Compound & Symmetry & Case & Theory & Remark & Result & expt. \\
\hline
Ge2 Ir1 La1 Mg1(100) & I-4m2 & 10.4 Å slab & SevenNet-0 (machine-learned potential) & - & surface energy per unit area 0.85 J/m2 & - \\
Th3P4-type La₃Te₄ & - & Arᵢ[0], Te-rich environment, 28 atoms per supercell & HSE06 hybrid DFT & doubtful: it includes the strain energy of another functional's geometry & E_form 4.07 eV & - \\
In1 Ru1 Sc1(10-10) & P-62m & 17.5 Å slab & r2SCAN meta-GGA & - & mean nearest-neighbour distance 2.719 Å; film thickness measured between the outermost atomic centers 16.34 Å; min. internuclear distance 2.649 Å & - \\
La9AlSn2 & P4/mmm & Pb substituting for Sn, 1 in 4 & AM05 & doubtful: it includes the strain energy of another functional's geometry & substitution energy 0.42 eV & - \\
Au1 Cu2 Zn1 & - & (100) thin film, about 8 Å thick, with mercury in place of the outermost gold & vdW-DF-cx & doubtful & electronic density of states near the Fermi level (within about 0.2 eV) 0.264 states/eV per atom & - \\
Ga1 Hf1 Ti1 Zn1(100) & I-4m2 & 8.2 Å slab & DFT-LDA & - & electron work function 4.20 eV & - \\
Cd3 Hg1 Se2 Te2 & Cmm2 & S_Te, 1/8 substitution & DFT (PBEsol) & - & substitution energy -0.40 eV & - \\
Cu1 Hf4 Zn1 & P4/mcc & - & DFT (PBEsol) & - & lowest zone-center optical phonon frequency (negative if imaginary) 65.12 cm⁻¹ & - \\
Sb3 Se1 Te1 & P2/m & - & DFT (PBEsol) & - & electronic density of states near the Fermi level (within about 0.4 eV) 0.478 states/eV per atom & - \\
Cd2HgSe2Te & P3m1 & (11-20) surface, 6.6 Å film & DFT (PBEsol) & - & electron affinity χ 4.13 eV & - \\
Ga1 Li1 O2(110) & I-42d & 9.5 Å slab & DFT (PBEsol) & - & valence band maximum below the vacuum level 6.29 eV & - \\
Au2 In1 Pr1 & Fm-3m & - & LDA+U & - & volume per atom 21.1 Å3/atom & volume 21.95 Å³/atom (diffraction) \\
Ru1 Ti5(110) & P4/mmm & 6.4 Å slab & DFT (PBEsol) & - & electron work function 4.25 eV & - \\
Ba6 Pt1 S5(010) & C2/m & 20.1 Å slab & r2SCAN meta-GGA & - & surface energy per unit area 0.74 J/m2 & - \\
CaAu2Al & Pnma & (100) surface, 11.2 Å film & HSE06 hybrid DFT & - & electronic density of states near the Fermi level (within about 0.2 eV) 0.394 states/eV per atom & - \\
Ag3 Cu1 Mo2 Pd10 & Amm2 & - & HSE06 hybrid DFT & - & electronic density of states near the Fermi level (within about 0.4 eV) 0.519 states/eV per atom & - \\
SrScAgSeTe2 & Cmcm & (010) surface, 14.1 Å film & r²SCAN+D3(BJ)-ATM & - & valence band maximum below the vacuum level 3.22 eV & - \\
Bi3 Yb4 & I-43d & Yb_Bi[0], calculated in a cell of 28 atoms & HSE06 hybrid DFT & - & electronic density of states near the Fermi level (within about 0.4 eV) 0.360 states/eV per atom & - \\
AgPt3Au4Al8 & P1 & - & DFT (PBEsol) & doubtful: it relaxed to a cell whose proportions differ from the given one's by over 8% & formation energy per atom -0.60 eV per atom & - \\
Cd3 Mg1 S6 Zn2 & P31m & - & DFT (PBEsol) & - & volume per atom 22.4 Å3/atom & - \\
Al1 Ga2 Sr1 & Pnma & - & r²SCAN+D3(BJ) & - & electronic density of states near the Fermi level (within about 0.4 eV) 0.287 states/eV per atom & - \\
LiMgRh2Zn2 & P1 & - & DFT-LDA & doubtful: it includes the strain energy of another functional's geometry & enthalpy of mixing ΔH_mix from the Amm2 end members MgRhZn and LiRhZn 3.606 meV/atom & - \\
Hf2 Se1 & - & (0001) thin film, about 12 Å thick, with tin in place of the outermost hafnium & HSEsol & doubtful: this k-mesh is coarse for a metal & electron work function 3.27 eV & - \\
Cs1 Rb1 S4 Sb2(100) & C2 & 11.8 Å slab & optPBE-vdW & - & calculated minimum direct band gap 1.743 eV & - \\
Ba1 Cu1 Ir1 Ni1 & R3m & - & DFT-LDA & - & electronic density of states near the Fermi level (within about 0.4 eV) 0.918 states/eV per atom & - \\
Ga1 Pt1 Rh2 Sc4 & R-3m & V_Ga[0], 32-atom simulation cell, with respect to the elemental phases & DFT-LDA & doubtful: it includes the strain energy of another functional's geometry & E_form 1.73 eV & - \\
AlB2-type TiB₂ & P6/mmm & As_Ti, 1/8 substitution & rMS-RPBEl & doubtful: it includes the strain energy of another functional's geometry & substitution energy 7.09 eV & - \\
Ge6 V1 Zr2 & C222 & - & r²SCAN+SOC & - & electronic density of states near the Fermi level (within about 0.4 eV) 0.386 states/eV per atom & - \\
Ga2 In1 N4 Sc1 & C2/m & V_N[0] (next to 3 Ga, 1 In and 2 Sc), 32-atom simulation cell, with respect to the elemental phases & PET-OMat-S (machine-learned potential) & - & E_form 2.06 eV & - \\
V4AuAlC2 & P-6m2 & neutral C vacancy, 32-atom cell, from the pure elements & DFT (PBEsol) & - & E_form 2.89 eV & - \\
Pt2 Th1(100) & I4/mmm & 4.1 Å slab & r2SCAN meta-GGA & - & surface energy per unit area 1.51 J/m2 & - \\
Be1 Hg1 Mg1 S3(11-20) & P3m1 & 3.9 Å slab & WC & - & calculated minimum direct band gap 2.614 eV & - \\